First-principles data

Rb$_4$CuAu$_3$O$_8$ [Cm], at 1 gigapascals | PBEsol (remark: doubtful) | harmonic average of the effective mass of holes over crystal directions: 2.148 m0
Ca$_4$NiSe$_5$ [R$\bar{3}$m] | PBEsol | total magnetic moment per atom: 0.20 μB/atom
ordered Ag$_2$GeS$_2$Te$_{0.5}$Se$_{0.5}$ [Cm] | PBEsol | CBM effective mass: 0.07 m0
TiZrSnSe$_6$ [P312] | rev-vdW-DF2 | heat of formation: -0.88 eV atom⁻¹
Co5Pd [P-3m1], on the lattice of Ir5Pd | r2SCAN | theoretical VBM–CBM gap: 0.00 eV
Bi4As2Se3 [P-3m1] | MACE-MPA-0+D3(BJ) (machine-learned potential) | frequency of the lowest Γ-point optical mode (negative values denote imaginary frequencies): 23.94 cm-1
RbSbV$_2$O$_6$ [I$\bar{4}$2m], at 3 gigapascals | WC | electronic DOS in a window of about ±0.2 eV centered on the Fermi energy: 0.394 states/eV per atom | spin polarisation of the electronic states near the Fermi level: 73.94 % | maximum spin magnetic moment on a single atom: 0.975 μ_B
InSbTe$_3$ [Cmc2$_1$] | vdW-DF-C09 (remark: doubtful: the gap is so narrow that the bands may be crossed or inverted) | theoretical VBM–CBM gap: 0.11 eV
Li$_2$MgI$_4$ [Cmmm] | PET-MAD-S 1.6+D3(BJ) (machine-learned potential) | frequency of the lowest Γ-point optical mode (negative values denote imaginary frequencies): 57.88 cm-1
SnGeSi [P$\bar{3}$m1] | MS2 (remark: doubtful: it includes the strain energy of another functional's geometry) | heat of formation: 0.16 eV atom⁻¹
C$_5$H$_{14}$ClN$_3$ [P2$_1$/c] | r2SCAN+D3(BJ) | mean atomic volume: 8.5 Å³/atom [experiment: volume = 8.96 Å³/atom (143 K, diffraction)]
NbZn$_2$Tl [P4/mmm] | optB88-vdW | mean atomic volume: 17.5 Å³/atom
LaNiO2 [P4/mmm], +2.4% uniaxial strain along [001] | MACE-MPA-0 (machine-learned potential) | mean atomic volume: 13.6 Å³/atom
MoCo$_4$Al$_5$ [P4/mmm], -3% isotropic strain within the (100) plane | PBEsol | ΔE vs. the undeformed cell: 14.95 meV/atom | average in-plane stress (σ$_{xx}$ + σ$_{yy}$)/2 (tensile > 0): -6.389 GPa
Sr$_2$SH$_2$ [P$\bar{3}$m1] | SG4 | heat of formation: -1.11 eV atom⁻¹
ordered HgS$_{0.2}$Te$_{0.8}$ [Imm2], +2% isotropic strain within the (010) plane | r2SCAN | a-axis lattice constant: 4.663 Å | b-axis lattice constant: 22.47 Å | lattice parameter c: 6.539 Å | density ρ: 7.492 g cm⁻³ | average nearest-neighbor distance: 2.749 Å | d$_{min}$(Hg–first shell): 2.603 Å
SiH3F [P21/c], +0.75% shear strain between [001] and [010] | r2SCAN+D3(BJ) (remark: doubtful) | harmonic average of the effective mass of holes over crystal directions: 2.387 m0
Pb4Si7C [Pm] | SG4 (remark: doubtful: it includes the strain energy of another functional's geometry) | heat of formation: 0.38 eV atom⁻¹
TaSiAs [P3$_1$12] | r2SCAN | density ρ: 10.14 g cm⁻³ | average nearest-neighbor distance: 2.640 Å | a-axis lattice constant: 4.893 Å | lattice parameter c: 6.731 Å | average distance from the As site to its 10 nearest neighbors: 2.756 Å
Lu2Bi4O9 [C2], on the lattice of La2Bi4O9 | r2SCAN (remark: doubtful) | harmonic average of the effective mass of holes over crystal directions: 2.921 m0
VCu$_2$ [Immm] | PET-OMat-S (machine-learned potential) | mean atomic volume: 12.2 Å³/atom
Be$_8$ZrTa$_3$ [Fmmm] | PBEsol | heat of formation: -0.17 eV atom⁻¹
Li$_3$Bi [P6$_3$/mmc] | r2SCAN | theoretical VBM–CBM gap: 0.75 eV [experiment: Li3Bi (Fm-3m): band gap = 0.7 eV (thermal gap)]
Ni$_3$Ag$_2$Ga [Cmmm] | r2SCAN | mean atomic volume: 13.2 Å³/atom